| crystal | space group | case | theory | remark | result | experiment |
|---|---|---|---|---|---|---|
| AgSbCl4 | C2/m | +1% equibiaxial strain in (100) | PBE+D3(BJ) | - | volume 27.1 Å³ per atom | - |
| FeZrBa2O6 | Fm-3m | - | GGA-PBE | doubtful | volume 13.3 Å³ per atom | - |
| Zn2SiO4 phase II | - | -2% equibiaxial strain in (001) | GGA-PBE | - | strain normal to the (001) plane 2.676 % | - |
| Sn2PbBaO6 | Cm | - | GGA-PBEsol | doubtful: it relaxed to a cell whose proportions differ from the given one's by over 8% | lowest optical phonon at the zone centre (negative if imaginary) -34.88 cm⁻¹ | - |
| Nb2TaHfC4 | Cmmm | - | r2SCAN meta-GGA | - | volume 11.5 Å³ per atom | - |
| NaNO2 | Imm2 | +3% shear strain between [001] and [100] | GGA-PBEsol | without LO-TO splitting | top optical phonon 1343 cm⁻¹ | unstrained NaNO2 (Imm2): highest zone-centre phonon = 1327 cm⁻¹ (powder, Raman) |
| anatase TiO2 | I41/amd | -0.5% uniaxial strain along [110] | CHGNet 0.3.0 (machine-learned potential) | - | energy relative to the unstrained cell 0.104 meV/atom; uniaxial stress, positive in tension -0.543 GPa | - |
| In5PAs2Sb2 | R3m | -1% equibiaxial strain in (0001) | MACE-MPA-0 (machine-learned potential) | - | volume 31.1 Å³ per atom | - |
| GaScSb2 | P3m1 | - | DFT-LDA | - | volume 31.1 Å³ per atom | - |
| ordered Zr0.25Ti0.75Si | Pm | - | PET-OMat-S (machine-learned potential) | - | shear modulus (Hill average) 89.23 GPa; Young's modulus (Hill average) 221.4 GPa | - |
| TiSe2 | - | isolated sheet | DFT-LDA | - | density of states within about 0.2 eV of the Fermi level 0.292 states/eV per atom; mean in-plane Young's modulus of the sheet 64.31 N/m | - |
| defect chalcopyrite In2CdTe4 | I-4 | - | DFT-LDA | - | volume 32.8 Å³ per atom | volume = 34.10 Å³/atom (diffraction) |
| GeSi2O6 | C2 | +3% shear strain between [010] and [100] | GGA-PBEsol | - | mean distance to the nearest neighbour 1.638 Å; shortest distance from O to its first shell of neighbours 1.621 Å; longest distance from O to its first shell of neighbours 1.745 Å | - |
| ZnMnS2 | Cm | -0.5% equibiaxial strain in (001) | HSE06 hybrid DFT | - | net moment 0.00 μB per atom | - |
| AgGaNiPd | Cm | - | GGA-PBE | - | mean distance from the Ga site to its 12 nearest neighbours 2.765 Å | - |
| MnCsI3 | P63/mmc | -1.2% equibiaxial strain in (0001) | GGA-PBE | - | net moment 0.00 μB per atom | - |
| SrC2N2S2 | C2/c | (001)-plane biaxial strain: -3%, cell clamped out of plane | HSE06@PBE | - | theoretical band gap 4.88 eV | - |
| face-centered cubic Au | - | - | r2SCAN meta-GGA | - | bulk modulus 156 GPa | bulk modulus = 173 GPa |
| CdSn5O6 | P4mm | - | DFT-LDA | - | density of states within about 0.4 eV of the Fermi level 0.169 states/eV per atom | - |
| Hf2ZrO6 | P-3m1 | - | GGA-PBEsol | - | mean electron mass 0.89 electron masses | - |
| Ga4Te2SeS | P3m1 | - | PBE+D3(BJ) | without LO-TO splitting | top optical phonon 294 cm⁻¹ | - |
| Cu4O3 | I41/amd | +3.6% biaxial strain in the (001) plane, other dimensions held | DFT-LDA | doubtful | energy relative to the unstrained cell 20.77 meV/atom | - |
| BiNbLi2O6 | R3 | -3% equibiaxial strain in (0001) | GGA-PBEsol | - | lattice constant a 5.185 Å; lattice constant c 14.48 Å; density 6.085 g/cm³; mean distance to the nearest neighbour 1.990 Å; shortest distance from Nb to its first shell of neighbours 1.885 Å; longest distance from Nb to its first shell of neighbours 2.122 Å | - |
| ZnS | P63mc | +1.6% biaxial strain in the (0001) plane, other dimensions held | GGA-PBEsol | - | mean electron mass 0.16 electron masses | unstrained ZnS (F-43m): electron mass = 0.2 m_e (infrared cyclotron resonance in pulsed fields) |